Calculated properties

Crystal; Space group; Case; Method; Remark; Result; observed
hexagonal Co7Fe; P-6m2, #187; (11-20)-oriented surface, 4.9 Å film; HISS; doubtful: the cells may differ in a second way, such as a distortion that only some of them made, so their differences needn't come from the stated change; DOS near EF (about ±0.2 eV) 0.134 states/eV per atom; -
trigonal Mg2SeI2; P-3m1, #164; free-standing 2D crystal, 2 layers; DFT (r2SCAN); -; ionization energy 6.42 eV; -
orthorhombic GeS2 (germanium disulfide); Fdd2, #43; Fe replacing Ge (Fe_Ge) (site 1 of 2), 1 in 12; hybrid DFT (HSE06); -; substitutional energy 1.26 eV; -
monoclinic Cu2Ni3Co2; Cm, #8; -; BLYP; -; "DOS near EF (about ±0.4 eV) 1.085 states/eV per atom; spin polarisation of the electronic states near the Fermi level -61.60 %; maximum local spin moment 1.592 μ_B"; -
triclinic ordered Hf0.5Zr0.25Ti0.25S2; P1, #1; N replacing S (N_S) (site 8 of 8), 1 in 16; HSE06+D3(BJ); -; "calculated maximum gap around the Fermi energy 0.996 eV; calculated HOMO-LUMO gap 0.000 eV"; -
orthorhombic Ni5Si; Cmmm, #65; (0 1 0)-oriented surface, 10.2 Å film; PET-OMat-S (machine-learned potential); -; surface energy per unit area 2.37 J m-2; -
cubic Sn2Ti6O; Fm-3m, #225; -; DFT (PBEsol); -; volume 15.6 Å^3/atom; -
trigonal Bi2FeZr3Hf3; P31m, #157; Na replacing Zr (Na_Zr), 1 in 9; r2SCAN+SOC; -; DOS near EF (about ±0.4 eV) 0.716 states/eV per atom; -
BaLaAl2Ge2; P-3m1; -; LAK; -; DOS near EF (about ±0.4 eV) 0.400 states/eV per atom; -
double perovskite OsYBa2O6; -; (1 1 0)-oriented surface, 5.9 Å film; hybrid DFT (HSE06); not the ground state; maximum local spin moment 1.447 μ_B; -
rhombohedral NiPt2Si4; R-3m, #166; (11-20)-oriented surface, 5.7 Å film; HISS; doubtful: it includes the strain energy of another functional's geometry; surface energy per unit area 1.48 J m-2; -
tetragonal YbNbO4 (ytterbium niobate); I4_1/amd, #141; -; r2SCAN0; 4f levels left out; calculated bandgap 6.81 eV; YbNbO4 (monoclinic fergusonite, C2/c): band gap = 4.9 eV (powder, UV-vis diffuse reflectance)
tetragonal TlKTe2; I4/mcm, #140; In replacing Tl (In_Tl), 1 in 8; DFT (r2SCAN); -; "lattice constant a 8.735 Å; c 7.494 Å; doped-site bond distance d_avg, averaged over the 4 nearest neighbours 2.835 Å; volume change per atom -0.189 %"; -
orthorhombic RhSc3; Pnma, #62; (0 1 0)-oriented surface, 8.4 Å film; DFT (PBEsol); -; surface energy per unit area 1.39 J m-2; -
tetragonal Al3Ni3PtCo; P4mm, #99; neutral antisite Ni on the Co sublattice (Ni_Co), 32-atom cell; AM05; -; DOS near EF (about ±0.4 eV) 0.725 states/eV per atom; -
Cu5ZnO8; F-43m; neutral Zn-on-Cu antisite (6-fold site), 28-atom cell, from the pure elements; MACE-MPA-0 (machine-learned potential); -; E_form -1.36 eV; -
tetragonal ZnPd6Nb; P4/mmm, #123; neutral antisite Nb on the Zn sublattice (Nb_Zn), 32-atom cell; HISS; -; DOS near EF (about ±0.4 eV) 0.234 states/eV per atom; -
tetragonal TaTi4C4; I4/m, #87; neutral Ta vacancy (V_Ta), 36-atom cell, from the pure elements; DFT (PBEsol); -; E_form 5.03 eV; -
monoclinic ZrY5N6; C2/m, #12; O replacing N (O_N) (site 1 of 2), 1 in 18; hybrid DFT (HSE06); -; DOS near EF (about ±0.4 eV) 0.135 states/eV per atom; -
monoclinic MoV2Nb8; C2/m, #12; (1 0 0)-oriented surface, 7.5 Å film; r2SCAN+SOC; doubtful: it includes the strain energy of another functional's geometry; surface energy per unit area 2.66 J m-2; -
triclinic Ga2Ag2Mg2Se5I; P1, #1; close pair; DFT (r2SCAN); -; shortest I–I distance 3.967 Å; -
AuAsTe; C2/m; (100) surface, 5.7 Å film; hybrid DFT (HSE06); doubtful: this k-mesh is coarse for a metal; ionization energy 5.21 eV; -
triclinic In4Ag5; P-1, #2; (0 0 1)-oriented surface, 8.8 Å film; DFT (PBEsol); -; WF 4.18 eV; -
alpha-lead(II) oxide; -; Cr replacing Pb (Cr_Pb), 1 in 16; GW (G0W0@HSE06); -; "calculated maximum gap around the Fermi energy 1.362 eV; calculated HOMO-LUMO gap 1.362 eV"; undoped PbO (tetragonal alpha-PbO, P4/nmm): band gap = 1.9 eV (optical measurement)
rhombohedral Ni3PtFe4; R3m, #160; (11-20)-oriented surface, 5.1 Å film; DFT (r2SCAN); -; WF 4.31 eV; -
tetragonal NiCo2Ti; P4/mmm, #123; -; GAM; doubtful; "DOS near EF (about ±0.4 eV) 0.783 states/eV per atom; spin polarisation of the electronic states near the Fermi level -87.01 %; maximum local spin moment 1.229 μ_B"; -
AgAuCl4 (silver tetrachloroaurate); -; neutral antisite Cl on the Au sublattice (Cl_Au) in a sheet, 36-atom cell, from the pure elements; hybrid DFT (HSE06); -; E_form 3.11 eV; -
Sr3Al2Sn4; C2/m; (010) surface, 9.1 Å film; v2-sregTM; -; DOS near EF (about ±0.2 eV) 0.343 states/eV per atom; -
orthorhombic IrRuLaAsP; C222_1, #20; -; hybrid DFT (HSE06); -; DOS near EF (about ±0.4 eV) 0.335 states/eV per atom; -
monoclinic Sn3HfS6Se2; C2/m, #12; -; hybrid DFT (HSE06); -; "calculated maximum gap around the Fermi energy 1.208 eV; calculated HOMO-LUMO gap 1.208 eV"; -
hexagonal SnAgAu6; P-6m2, #187; neutral Au vacancy (V_Au) (site 2 of 2), 24-atom cell; SOGGA11; doubtful; DOS near EF (about ±0.4 eV) 0.286 states/eV per atom; -
tetragonal Mo4Nb; I4/m, #87; (1 0 0)-oriented surface, 7.1 Å film; r2SCAN+rVV10; -; DOS near EF (about ±0.2 eV) 0.986 states/eV per atom; -